We ran HSE06 hybrid DFT on RbZn2AsTe (space group P4/mmm) and found that its calculated band gap is 1.6 eV.
We ran HSE06 hybrid DFT on NiHfSe2 (space group P3m1) and found that its calculated band gap is 0.5 eV.
We ran r2SCAN+rVV10 on Hg3Te2S (space group Imm2) and found that its calculated band gap is 0.0 eV.
When SrPd2Be2 (space group I4/mmm) is calculated with r2SCAN meta-GGA, the calculated band gap is 0.0 eV.
We ran r2SCAN meta-GGA on Li2CaMg2Cd5 (space group P4/mmm) and found that its calculated band gap is 0.0 eV.
We ran optB86b-vdW on TeSe2 (space group P-3m1) and found that its calculated band gap is 0.0 eV.
When Lu5Ir2Si2Te4 (space group Pm) is calculated with r2SCAN meta-GGA, the calculated band gap is 0.0 eV.
When AgBiO2 (space group R-3m) is calculated with DD-r2SCANH with spin-orbit coupling, the calculated band gap is 1.8 eV.
We ran B3LYP on BeWN2 (space group R3m) and found that its calculated band gap is 2.4 eV.
When SrSiN2 (space group P21/c) is calculated with HSE06 hybrid DFT, the calculated band gap is 4.1 eV. In the lab, it shows a band gap of 4.2 eV (powder, diffuse reflectance).
We ran DD-RSH-CAM with spin-orbit coupling on 2H β-GaSe and found that its calculated band gap is 2.1 eV. Experiment gives GaSe (P63/mmc) a band gap of 2.01 eV (295 K, photoluminescence peak).
We ran HSE06 hybrid DFT on TeS (space group P3221) and found that its calculated band gap is 1.3 eV.
We ran r2SCAN meta-GGA on TiNb2GeC2 (space group P63/mmc) and found that its calculated band gap is 0.0 eV.
When Li2ScZrN3 (space group R3m) is calculated with HSE06 hybrid DFT, the calculated band gap is 2.3 eV.
When YZnCCl (space group P-3m1) is calculated with HSE06+D3, the calculated band gap is 2.6 eV.
When RbNaPbO3 (space group C2/c) is calculated with DD-r2SCANH with spin-orbit coupling, the calculated band gap is 4.0 eV.
We ran r2SCAN meta-GGA on Na2SiP2 (space group Ibam) and found that its calculated band gap is 1.2 eV.
We ran HSE06 hybrid DFT on K2Cr2O7 (space group C2/m) and found that its calculated band gap is 4.1 eV.
When Ba2NH (space group R-3m) is calculated with HSE06 hybrid DFT, the calculated band gap is 2.0 eV.
When rocksalt CaSe (space group Fm-3m) is calculated with r2SCAN+rVV10, the calculated band gap is 2.5 eV. In the lab, it shows a band gap of 3.85 eV (NaCl type, single crystal, 2 K, indirect, X conduction band to Γ valence band).
When NaAuTe2 (space group P4/mbm) is calculated with HSE06 hybrid DFT, the calculated band gap is 0.8 eV.
We ran r2SCAN+rVV10 on BaCd3Te4 (space group P3121) and found that its calculated band gap is 1.7 eV.
When HfTiInC (space group P63mc) is calculated with DFT (PBEsol), the calculated band gap is 0.0 eV.
We ran HSE06 hybrid DFT on KNaSiF6 (space group F-43m) and found that its calculated band gap is 9.7 eV.
When YGeAsO6 (space group P312) is calculated with HSE06 hybrid DFT, the calculated band gap is 6.1 eV.
When KAcSn2O6 (space group R32) is calculated with r2SCAN meta-GGA, the calculated band gap is 2.2 eV.
We ran HSE06 hybrid DFT on Ge2Br (space group P-3m1) and found that its calculated band gap is 0.9 eV.
When Li2CdSiTe4 (space group P-42m) is calculated with HSE06 hybrid DFT, the calculated band gap is 1.3 eV.
We ran r2SCAN+rVV10 on K3BN2 (space group P42/mnm) and found that its calculated band gap is 1.7 eV.
When LiZnSi (space group F-43m) is calculated with r2SCAN meta-GGA, the calculated band gap is 0.0 eV.
We ran HSE06 hybrid DFT on Cd3PCl3 (space group P-3m1) and found that its calculated band gap is 2.9 eV. In experiments on Cd3PCl3 (phase not stated), the optical gap is 2.7 eV (UV-visible absorption).
When Cs4MoO5 (space group I4) is calculated with DD-r2SCANH with spin-orbit coupling, the calculated band gap is 5.8 eV.